First-principles data

formula; symmetry; system; functional; remark; result; experiment
GaGe3C3N; Pm; -; PET-OMAD-S (machine-learned potential); -; bulk modulus K 175 GPa; -
VW2GeSi5 (010) surface; Fmm2; film thickness 13.6 Å; r2SCAN+rVV10; -; electron work function 4.34 eV; -
Fe2Co8Ni5Pd; Cm; -; PET-OMat-S (machine-learned potential); -; E_form 0.02 eV per atom; -
AuSn5Sb4; I4/mmm; -; optB88-vdW; -; calculated energy gap 0.00 eV; -
HfNbTa6C4; Cm; -; TPSS; -; electronic density of states near the Fermi level (within about 0.4 eV) 0.430 states/eV per atom; -
PbS2; -; (010) thin film, thickness: approx. 10 Å; N12-SX; -; calculated smallest direct gap 1.480 eV; -
AgCuZn2 (100) surface; I-4m2; film thickness 9.3 Å; HSE06 hybrid DFT; -; electron work function 4.19 eV; -
TiCo (001) surface; Cmcm; film thickness 6.0 Å; r2SCAN+rVV10; -; surface energy 2.76 J/m2; -
LiF2H; R-3m; neutral missing hydrogen atom (v_{H}), 32-atom supercell, referenced to the pure elements; SevenNet-l3i5 (machine-learned potential); -; E_form 3.15 eV; -
gamma-InSe; R3m; substitutional lead on the selenium site (Pb_{Se}) (site 2 of 2), 1 of 14 replaced; r2SCAN+rVV10; -; calculated energy separation between the highest filled and lowest empty states 0.137 eV; -
Cd2OSe; I-42d; -; r2SCAN meta-GGA; -; atomic volume 21.8 Å^3/atom; -
MnSi2 (001) surface; I4/mmm; film thickness 3.7 Å; LDA (VWN); doubtful: it includes the strain energy of another functional's geometry; surface energy 2.52 J/m2; -
2H-CuAlO2; P6_3/mmc; substitutional lead on the aluminum site (Pb_{Al}), dopant: Pb, 12.5%; AM05; doubtful; "net μ_spin per cell 0.060 Bohr magnetons; largest atomic spin magnetic moment 0.013 Bohr magnetons"; -
ordered In0.75Al0.25As (11-20) surface; P3m1; film thickness 8.4 Å; r2SCAN+rVV10; -; surface energy 0.64 J/m2; -
D019 Ti3Sn; -; substitutional silver on the tin site (Ag_{Sn}), dopant: Ag, 8.33%; DFT (PBEsol); doubtful: the average over energy may be far from the value at the Fermi level itself, and can even change the other way; electronic density of states near the Fermi level (within about 0.4 eV) 1.194 states/eV per atom; -
rhombohedral LaAlO3; -; substitutional tungsten on the lanthanum site (W_{La}), 1 of 8 replaced; mBEEF; -; "calculated maximum gap around the Fermi energy 2.544 eV; calculated energy separation between the highest filled and lowest empty states 2.003 eV"; undoped LaAlO3 (R-3c): band gap 5.6 eV (single crystal, optical measurement)
Zr2Ir6B (111) surface; Fm-3m; film thickness 18.6 Å; HSE06 hybrid DFT; doubtful: it includes the strain energy of another functional's geometry; surface energy 2.67 J/m2; -
LuScMn2Ru2Si4; C222; -; r2SCAN meta-GGA; -; "electronic density of states near the Fermi level (within about 0.4 eV) 0.342 states/eV per atom; spin polarisation in the vicinity of the Fermi level 15.64 %; Hill shear modulus 81.84 GPa; Young's modulus E in the Hill approximation 208.1 GPa; largest atomic spin magnetic moment 3.045 Bohr magnetons; E_mix (ref. ScMnRuSi2 and LuMnRuSi2, both I-4m2) 1.255 meV atom⁻¹"; -
Co8ZnCdSi6; R3; -; PET-OMat-S (machine-learned potential); -; "single-crystal elastic constant C44 78.21 GPa; maximum zone-centre phonon frequency ω_max of the modelled cell 413.7 cm-1; E_mix (ref. Co4ZnSi3 and Co4CdSi3, both R3) 5.061 meV atom⁻¹; Hill-averaged Poisson ratio 0.310; vL (polycrystal) 6.289 km s⁻¹; polycrystalline shear wave velocity 3.300 km s⁻¹"; -
SrAg2Te2; C2/c; (001) surface, 10.1 Å film; HSE06 hybrid DFT; -; calculated smallest direct gap 2.322 eV; -
YScSn (101) surface; P4/nmm; film thickness 7.7 Å; BEEF-vdW; doubtful: it includes the strain energy of another functional's geometry; surface energy 1.36 J/m2; -
LaPdGeP (100) surface; P4/nmm; film thickness 8.3 Å; HSE12s; doubtful: it includes the strain energy of another functional's geometry; surface energy 1.14 J/m2; -
FeAl; Pm-3m; Ru substituting for Al, 1 in 16; vdW-DF-cx; doubtful; net μ_spin per cell 9.731 Bohr magnetons; -
WB2; R-3m; neutral interstitial oxygen atom (O_{i}), 36 atoms per supercell; AM05; -; electronic density of states near the Fermi level (within about 0.4 eV) 0.190 states/eV per atom; -